Q: What does HSE06 hybrid DFT give for bismuth oxytelluride (I4/mmm, no. 139) (+2% uniaxial strain parallel to [001])?
A: The volume is 20.3 Å³/atom.

Q: What does HSE06 hybrid DFT give for CoPt3O6 (Cmmm, no. 65) (under an applied pressure of 2 GPa) (remark: not the ground state)?
A: The largest spin moment on one atom is 2.739 μB.

Q: What does DFT (PBEsol) give for SrLa2Ga3 (P4/mmm)?
A: The lowest optical phonon at the zone centre (negative if imaginary) is 53.64 cm⁻¹.

Task: estimate the OFR2 result for BaAgCuAs2 (I-4m2, no. 119) (lattice parameters set to BaMgCuAs2 values).
Answer: density of states within about 0.2 eV of the Fermi level 0.530 states/eV per atom

Task: estimate the DFT (PBEsol) result for SnSi2Ge4C (Pm, no. 6).
Answer: highest zone-centre vibration of the computed cell 624.1 cm⁻¹ and energy of mixing from SnSi6C and SnGe6C in the Pm structure 31.34 meV/atom

Task: estimate the HSE06 hybrid DFT result for Mg2PdH4 (I4/mmm, no. 139).
Answer: density of states within about 0.2 eV of the Fermi level 0.083 states/eV per atom, shear modulus (Hill average) 36.03 GPa, Young's modulus (Hill average) 92.66 GPa, elastic constant C11 111.4 GPa, elastic constant C12 76.82 GPa and elastic constant C13 23.75 GPa

Task: estimate the DFT (PBEsol) result for HfRuNiZn (Pmmm) (remark: without LO-TO splitting).
Answer: highest zone-center phonon frequency 245 cm-1

Task: estimate the vdW-DF2 result for Fe2Ni (Cmmm, no. 65).
Answer: calculated band gap 0.00 eV

Q: What does DFT (PBEsol) give for LiCdPTe4 (I-4) (-2.4% uniaxial strain along [110])?
A: The energy relative to the unstrained cell is 0.776 meV/atom and the uniaxial stress, positive in tension is -0.334 GPa.

Experiment gives BaAs2 (Pc) a volume of 28.99 Å³/atom (diffraction).
Task: estimate the DFT (PBEsol) result for BaAs2 (P21/m).
Answer: volume 27.7 Å³/atom

Task: estimate the r2SCAN meta-GGA result for Mg2Ni3Si Laves phase.
Answer: lowest optical phonon at the zone centre (negative if imaginary) 133.8 cm⁻¹

Task: estimate the r2SCAN meta-GGA result for Mg2Zr2Cd (I4/mmm).
Answer: calculated band gap 0.00 eV